YLuV2Se8 (I-4) was studied in HSE12s, where its theoretical band gap Eg equals 0.96 eV.
Within HISS+SOC, NiCuZnAl (#99) (in the unit cell of PdCuZnAl) is found to have a theoretical band gap Eg of 0.00 eV.
ordered Mg0.5Cd0.5O (#160) (under an applied pressure of 8 GPa) was studied in HSE06 hybrid DFT, where its theoretical band gap Eg equals 2.24 eV.
SrRhSn (#129) was studied in rMS-RPBEl, where its theoretical band gap Eg equals 0.00 eV.
YWN3 (Pm) (+1.2% biaxial strain in the (001) plane) was studied in r2SCAN meta-GGA, where its theoretical band gap Eg equals 1.34 eV.
ordered In1.5Al0.5S3 (#8) was studied in HSE06+D3(BJ), where its theoretical band gap Eg equals 1.48 eV.
YGaF6 (#225) (biaxial ε∥ = -2%, (001) plane) was studied in HSE06 hybrid DFT, where its theoretical band gap Eg equals 9.19 eV.
Experiment gives TiSe2 (P-3m1) a band gap of 0.07 eV. Within rVV10, TiSe2 (#186) is found to have a theoretical band gap Eg of 0.00 eV.
Cu2HgTiS4 (#121) was studied in B1WC, where its theoretical band gap Eg equals 1.38 eV.
Measurements on Cd0.5Zn0.5S0.5Se0.5 (wurtzite, P63mc) find a band gap of 2.45 eV (film, 300 K, optical transmission). ZnCdSSe (#25) was studied in WC, where its theoretical band gap Eg equals 0.80 eV.
Experimentally, unstrained MgSiN2 (wurtzite-type superstructure, orthorhombic, Pna21) has a band gap of 5.6 eV (powder, X-ray absorption and emission spectroscopy). Within TASK, orthorhombic MgSiN2 (#33) (ε_[100] = +2.4%, uniaxial) is found to have a theoretical band gap Eg of 5.79 eV.
InAlPAs (#160) was studied in LC-ωPBE, where its theoretical band gap Eg equals 6.36 eV.